1. ordered ZnS0.2Se0.6Te0.2 (space group Imm2), +3% biaxial strain in the (001) plane, other dimensions held: LDA conduction-band effective mass 0.08 m_0
2. HfZrCSe (space group R3m): SevenNet-0 (machine-learned potential) lowest zone-center optical phonon frequency (negative if imaginary) 108.0 cm-1
3. SnGe4Si (space group Imm2), +2% biaxial strain in the (001) plane, other dimensions held: PBE average in-plane stress (σxx + σyy)/2 (tensile > 0) 2.352 GPa
4. RbLaSn2O6 (space group P4/mmm), +0.75% biaxial strain in the (100) plane: PBEsol conduction-band effective mass 0.19 m_0
5. CdZnSe2 (space group R3m): PBEsol density ρ 5.523 g/cm^3, mean NN distance 2.491 Å, lattice parameter along the a axis 4.135 Å, unit cell dimension c 20.46 Å, minimum distance from Cd to any other atom 2.599 Å
6. YAlO3 (space group R32), +2% biaxial strain in the (0001) plane: PBE calculated minimum direct band gap 3.781 eV
7. HfSSe (space group P3m1), -0.75% uniaxial strain along [1-100]: PBE+D3(BJ) calculated minimum direct band gap 1.500 eV
8. Rb2CrSn3O9 (space group P63/mmc): PBE+U magnetization M 0.1 μ_B/atom
9. Ga4Al2P3Sb3 (space group Pm): PET-OMat-S (machine-learned potential) volume per atom 25 A^3/atom
10. Ga2Se2Te (space group R-3m): rev-vdW-DF2 volume per atom 24 A^3/atom; vs lab value: Ga2Se2Te (I41md): volume 28.26 Å³/atom (diffraction)
11. 3C-SiC, +1.5% biaxial strain in the (110) plane: GFN1-xTB (tight binding) calculated energy gap 1.9 eV; vs lab value: unstrained SiC (β (cubic, 3C), F-43m): band gap 2.3 eV
12. GaAl2P3 (space group Cc): PBEsol avg. NN distance at the P site (4 neighbors) 2.364 Å
13. Pu2C3-type La2C3, -1.6% biaxial strain in the (001) plane: r2SCAN calculated energy gap 0.0 eV; vs lab value: unstrained La2C3 (I-43d): band gap 0 eV (a metal, no gap)
14. ordered MgZr0.5Ti0.5O3 (space group Fm-3m): PBEsol formation energy per atom -2.6 eV atom⁻¹
15. PtCo3SiS2 (space group R-3m), at 15 GPa: PBE electronic DOS in a window of about ±0.2 eV centered on the Fermi energy 0.813 states/eV per atom, spin polarization near the Fermi level 13.94 %, maximum spin magnetic moment on a single atom 0.543 Bohr magnetons
16. Sc2ReO5 (space group P4/n), on the lattice of Y2ReO5: PBEsol (remark: doubtful) conduction-band effective mass 1.46 m_0
17. KSrCO3F (space group P-6m2), +3% uniaxial strain along [0001]: PBE+D3(BJ)-ATM (remark: doubtful) hole effective mass (harmonic mean over directions) 1.902 m_0
18. BAlAsBi (space group P3m1), on the lattice of BAlAsSb: PBEsol mean NN distance 2.299 Å, avg. NN distance at the Bi site (4 neighbors) 2.541 Å
19. GaAl2N3 (space group P3m1), -0.5% biaxial strain in the (0001) plane: PET-OMAD-S (machine-learned potential) volume per atom 11 A^3/atom
20. TiAl3 (space group Pmm2): MACE-MPA-0 (machine-learned potential) Voigt–Reuss–Hill shear modulus 45.61 GPa, polycrystalline Young's modulus (Hill) 117.8 GPa, energy relative to the I4/mmm phase 168.5 meV atom⁻¹, polycrystalline Poisson's ratio ν (Hill average) 0.291, longitudinal sound speed in the polycrystalline material 6.827 km s⁻¹, transverse sound velocity vt of the polycrystalline aggregate 3.708 km s⁻¹; vs lab value: TiAl3 (tI8, I4/mmm): shear modulus 93 GPa (polycrystal, average of single-crystal constants); TiAl3 (I4/mmm): Young's modulus 220 GPa (nanoindentation), Poisson's ratio 0.16 (single crystal)
21. AgZn5AlSn (space group R3m): PBEsol volume per atom 17 A^3/atom
22. In5BN6 (space group Cm): GFN1-xTB (tight binding) (remark: without LO-TO splitting) maximum zone-center phonon frequency (no LO-TO splitting) 686 cm-1
23. ordered KSnP0.5Sb0.5 (space group P3m1): PBEsol (remark: doubtful: the gap is so narrow that the bands may be inverted) hole effective mass (harmonic mean over directions) 0.213 m_0
24. ScIn2AlO6 (space group R3): MACE-MPA-0+D3(BJ) (machine-learned potential) elastic constant C44 77.97 GPa